Calculated properties

MgLa3In12 (P4/mmm, #123), neutral In monovacancy (site 4 of 5), pure-element reservoirs, 32-atom supercell / hybrid DFT (HSE06) (remark: doubtful: it includes the strain energy of another functional's geometry) / defect formation energy: 1.45 eV
CaCdPH (P63mc, #186), neutral Cd monovacancy, pure-element reservoirs, 32-atom supercell / hybrid DFT (HSE06) (remark: doubtful: it includes the strain energy of another functional's geometry) / defect formation energy: 3.48 eV
AsSeCl, neutral Se on the Cl site in a sheet, pure-element reservoirs, 36-atom supercell / DFT-PBEsol / defect formation energy: 1.24 eV
PdNiCu(110) (I4mm, #107), film thickness 3.7 Å / DFT-PBEsol / workfunction: 5.09 eV
Zr3Pd2In (P4/mmm, #123), neutral Pd on the In site, 24 atoms per supercell / DFT-PBEsol / mean density of states in a window of roughly ±0.4 eV centred on E_F: 1.002 states/eV per atom
Ag2Cu (P-3m1, #164), Cd incorporated on the Ag sublattice (site 1 of 3), 1 in every 24 substituted / SevenNet-0 (machine-learned potential) / substitution energy: -0.17 eV
Mo2P3As (Cm), neutral As vacancy, 36-atom cell, from the pure elements / DFT (r2SCAN) / defect formation energy: 2.82 eV
low-temperature monoclinic bismuth phosphate, Si incorporated on the P sublattice, 1 in every 4 substituted / DFT-PBEsol (remark: doubtful: the moment doesn't fit the electron count, so bands are partly filled on this k-mesh) / total spin magnetic moment of the cell: 0.852 Bohr magnetons / highest spin magnetic moment among all atomic sites: 0.144 Bohr magnetons
HfZr4Nb2N7 (Cm, #8), neutral N monovacancy (site 4 of 7), pure-element reservoirs, 42-atom supercell / DFT (r2SCAN) / defect formation energy: 2.44 eV
Zr3C2Sn (P63/mmc), neutral Zr vacancy (3-fold site), 36-atom cell / DFT (r2SCAN) / average outward relaxation of the first-neighbor shell around the defect: 0.168 Å / maximum host-atom displacement Δr_max: 0.171 Å
Ti4IrCu(110) (P4/mmm, #123), film thickness 6.4 Å / DFT-PBEsol / mean density of states in a window of roughly ±0.2 eV centred on E_F: 1.438 states/eV per atom
BaAu11Zn (C2/m, #12), In incorporated on the Au sublattice (next to 8 Au and 2 Zn), In doping level: 9.09% / BLYP (remark: doubtful: it relaxed to a cell whose proportions differ from the given one's by over 8%) / mean density of states in a window of roughly ±0.4 eV centred on E_F: 0.289 states/eV per atom
Ba3Ga4Si2(110) (C2/m, #12), film thickness 12.1 Å / hybrid DFT (HSE06) / workfunction: 3.13 eV
LaYAu8Ag4 (P4/mmm, #123) / vdW-DF / mean density of states in a window of roughly ±0.4 eV centred on E_F: 0.459 states/eV per atom
SrCaNiZn(11-20) (R3m, #160), film thickness 4.2 Å / HISS (remark: doubtful: it includes the strain energy of another functional's geometry) / specific surface energy: 0.56 J/m²
NbGe2 (P6422), (0001) surface, 9.0 Å film / r2SCAN+SOC / calculated electronic band gap: 0.00 eV; vs observed: bulk NbGe2 (P6222): band gap = 0 eV (a metal, no gap)
Sc2Fe4SiGeC2 (Amm2, #38) / vdW-DF3-opt1 / volume: 12.2 Å3/atom
GeSbTe (Pnna), sheet, 2 layers / HSE06+D3(BJ) (remark: doubtful) / directionally averaged hole effective mass (harmonic mean): 0.693 m₀
RhCo2Ni2Al5(110) (P4/mmm, #123), film thickness 6.1 Å / DFT (r2SCAN) / calculated electronic band gap: 0.00 eV
Sc2Zr3Ni2 (C2/m, #12) / hybrid DFT (HSE06) / calculated electronic band gap: 0.00 eV
GeBrAt (P3m1, #156), neutral At on the Br site, 27 atoms per supercell / r2SCAN+rVV10 / calculated largest gap near E_F: 1.696 eV / calculated energy of the lowest unoccupied state relative to the highest occupied state: 1.696 eV
Ta2GaC MAX phase / DFT (r2SCAN) / unit-cell parameter a: 3.107 Å / c-axis length: 13.56 Å; vs observed: a = 3.1, c = 13.57 Å (MAX phase)
Co2GaGe (Fm-3m, #225) / DFT-PBEsol / B_0: 191 GPa
Hf7C3 (R-3m, #166), neutral Hf monovacancy (site 1 of 4), 30 atoms per supercell / optB88-vdW / mean density of states in a window of roughly ±0.4 eV centred on E_F: 0.682 states/eV per atom
NpAs (Fm-3m), (001) surface, 11.4 Å film / optPBE-vdW / workfunction: 3.96 eV
T′-La2CuO4 (I4/mmm), B substituting for Cu, 1 in 5 / hybrid DFT (HSE06) / mean density of states in a window of roughly ±0.4 eV centred on E_F: 0.075 states/eV per atom
magnesium titanate(001) (P-1, #2), film thickness 10.1 Å / hybrid DFT (HSE06) / specific surface energy: 0.66 J/m²
Ti3MoAl2(10-10) (P-3m1, #164), film thickness 15.4 Å / EAM (force field) / specific surface energy: 1.34 J/m²
Cu2HgSiS2Se2 (P1, #1) / hybrid DFT (HSE06) / calculated electronic band gap: 1.31 eV
Na4OI2 (I4/mmm), Te substituting for I, 1 in 10 / DFT (r2SCAN) / total spin magnetic moment of the cell: 1 Bohr magnetons / highest spin magnetic moment among all atomic sites: 0.255 Bohr magnetons
α′-Ag3In (Pm-3m, #221), Al incorporated on the Ag sublattice, 1 in every 24 substituted / MACE-MPA-0 (machine-learned potential) / substitution energy: 0.18 eV
Fr2SiCl6 (Fm-3m, #225), neutral Fr monovacancy, 36 atoms per supercell / r2SCAN+D3(BJ)-ATM / total spin magnetic moment of the cell: 1 Bohr magnetons / highest spin magnetic moment among all atomic sites: 0.040 Bohr magnetons